L21 TiCu2Al, (001) biaxial strain, ε = +1.6% | HISS | volume: 13.5 Å3/atom; vs measured: unstrained TiCu2Al (Fm-3m): volume 13.66 Å³/atom (diffraction)
Sr4Au4BiSb3 (strontium gold bismuth antimonide) [P-43m, cubic] | PBEsol | volume: 28.1 Å3/atom
MgBi2Te4 (magnesium bismuth telluride) [R-3m, rhombohedral] | GFN1-xTB (tight binding) | volume: 27.2 Å3/atom
La3YLu2Se3S3 [Cm] | BEEF-vdW | volume: 24.5 Å3/atom
Ag3BiSe4 (silver bismuth selenide) [P-43m, cubic] | SevenNet-l3i5 (machine-learned potential) | volume: 29.4 Å3/atom
Nb4VCrC2N4 [Cm], +1.5% biaxial strain in the (100) plane | r2SCAN | volume: 10.4 Å3/atom
InGa2Al3Sb6 (indium gallium aluminum antimonide) [P3m1, trigonal], P = 3 GPa | PBEsol | volume: 28.3 Å3/atom
L10 NiPd | OFR2 | volume: 12.7 Å3/atom
Pd2Pt2Ge (palladium platinum germanide) [Pm, monoclinic] | r2SCAN | volume: 15.9 Å3/atom
AlGa3Se4Te2 [Cm] | PBEsol | volume: 26.8 Å3/atom
KNbO2 (potassium niobium oxide) [R3m, rhombohedral] | vdW-DF3-opt2 | volume: 12.6 Å3/atom
In3BAsSb3 [Pm] | r2SCAN+D3(BJ)-ATM | volume: 28.6 Å3/atom
InGaAl2P4 [Amm2] | r2SCAN | volume: 21.7 Å3/atom
Nb-Cu-In compound NbCuIn2 [P4/mmm, tetragonal] | r2SCAN | volume: 18.0 Å3/atom
InGaSTe [P-3m1, trigonal] | LDA | volume: 26.9 Å3/atom
Ti2NbAlC2 (titanium niobium aluminum carbide) [P63mc, hexagonal] | PET-OMat-S (machine-learned potential) | volume: 13.1 Å3/atom